DFT results

CoPtSi2 (space group Pmn2_1, #31); r2SCAN; intrinsic resistivity at 300 K: 23.2 μΩ cm
Nb3CN2 (space group Cm, #8); PBEsol; intrinsic resistivity at 300 K: 20.1 μΩ cm
rutile IrO2, uniaxially strained by +2% along [100], zero transverse strain; r2SCAN; intrinsic resistivity at 300 K: 9.3 μΩ cm; vs experimental value: unstrained IrO2 (P42/mnm): resistivity 30 μΩ cm (295 K)
Sc3Sb2Se (space group P-3m1, #164), fixed Y3Sb2Se cell; PBEsol; intrinsic resistivity at 300 K: 56.2 μΩ cm
Ag3In (space group I4/mmm, #139); r2SCAN; intrinsic resistivity at 300 K: 5.3 μΩ cm
Mg2LaInSi (space group I4mm, #107); r2SCAN; intrinsic resistivity at 300 K: 64.5 μΩ cm
Sc3Pt2 (space group P-3m1, #164); PBEsol; intrinsic resistivity at 300 K: 17.0 μΩ cm
WRu4Al3 (space group P4/mmm); r2SCAN; intrinsic resistivity at 300 K: 9.1 μΩ cm
TiRu2In (space group Fm-3m); r2SCAN; intrinsic resistivity at 300 K: 37.1 μΩ cm
Cu2Ag (space group Fd-3m, #227); r2SCAN; intrinsic resistivity at 300 K: 4.2 μΩ cm
Li2In (space group I4/mmm, #139), fixed Mg2In cell; PBEsol; intrinsic resistivity at 300 K: 15.0 μΩ cm
MoZn2Ga (space group P4/mmm); PBEsol; intrinsic resistivity at 300 K: 33.3 μΩ cm
LaNiAl3 (space group I4mm, #107); PBEsol; intrinsic resistivity at 300 K: 24.9 μΩ cm
Lu3SnC (space group Pm-3m, #221); r2SCAN; intrinsic resistivity at 300 K: 29.5 μΩ cm
Y2Cu2Te (space group P-6m2, #187); PBEsol; intrinsic resistivity at 300 K: 44.0 μΩ cm
V2Ru3Zn (space group P4/mmm, #123); PBEsol; intrinsic resistivity at 300 K: 35.5 μΩ cm